Simulation summary

We ran r²SCAN+rVV10 on C6Al2Cl10N2S4 in P-1 (at 4.5 GPa) (remark: doubtful: the cell isn't fully relaxed) and found that its mean atomic volume is 17.9 Å^3/atom. When C6Al2Cl10N2S4 (P-1) at ambient pressure is measured, the volume is 22.63 Å³/atom (293 K, diffraction).

When VCu6In in P4/mmm is calculated with DFT (r2SCAN) (remark: not the ground state), the C13 is 132.4 GPa, the C33 is 143.8 GPa, the C44 is 87.87 GPa, the largest local spin magnetic moment μ_spin is 1.993 Bohr magnetons, the Poisson's ratio (Voigt–Reuss–Hill average) is 0.371 and the longitudinal wave velocity of the polycrystalline aggregate is 4.648 km s⁻¹.

When Mg2CoCuO6 in R3 (on the lattice of Mg2IrCuO6) is calculated with DFT-LDA, the density of states within about 0.2 eV of the Fermi energy is 0.854 states/eV per atom, the spin polarization around the Fermi energy is -6.19 % and the largest local spin magnetic moment μ_spin is 1.095 Bohr magnetons.

When TaMoCN in P3m1 (+1% biaxial strain in the (0001) plane) is calculated with SevenNet-0 (machine-learned potential), the mean atomic volume is 11.0 Å^3/atom.

We ran DFT (r2SCAN) on hcp platinum and found that its computed VBM–CBM gap is 0.00 eV. When Pt (Fm-3m) is measured, the band gap is 0 eV (a metal, no gap).

We ran PET-OMat-S (machine-learned potential) on MnWSe4 in P2/c and found that its mean atomic volume is 19.3 Å^3/atom.

We ran DFT (PBEsol) on MgCdZnSe3 in P6_3mc (at 6 GPa) and found that its C13 is 63.93 GPa, its C33 is 119.0 GPa, its C44 is 9.02 GPa, its Poisson's ratio (Voigt–Reuss–Hill average) is 0.427, its longitudinal wave velocity of the polycrystalline aggregate is 4.261 km s⁻¹ and its transverse sound velocity vt of the polycrystalline aggregate is 1.523 km s⁻¹.

When RbCrS2O8 in P-3 (+3.6% shear strain between [0001] and [1-100]) is calculated with DFT (r2SCAN), the magnetic moment is 0.25 μB/atom. When unstrained RbCrS2O8 (P-3) is measured, the saturation moment per atom is 0.25 μB (powder, 1.8 K, magnetisation against field).

When InGaSe2 in P3m1 is calculated with HSE06+D3, the computed Eg^dir is 1.353 eV, the shear modulus (VRH average) is 12.86 GPa, the E_Hill is 31.60 GPa, the C11 is 72.31 GPa, the C12 is 15.44 GPa and the C13 is 3.34 GPa.

When Mg2SiS4 in P-3m1 (-1% uniaxial strain along [11-20]) is calculated with r²SCAN+D3(BJ), the CBM effective mass is 0.34 mₑ.

We ran DFT (r2SCAN) on ordered Hf0.5Zr0.5SnO4 in Pm and found that its mass density is 7.531 g/cc, its mean nearest-neighbor separation is 2.037 Å, its a-axis length is 6.031 Å, its b-axis length is 3.463 Å, its length of lattice vector c is 7.185 Å and its interaxial angle β in the conventional cell is 111.0 degrees.

We ran DFT (PBEsol) on BaAlBO3F2 in P6_3/m (at 12 GPa) (remark: doubtful: two programs disagree under PBEsol) and found that its hole effective mass mh* harmonically averaged over directions is 3.223 mₑ.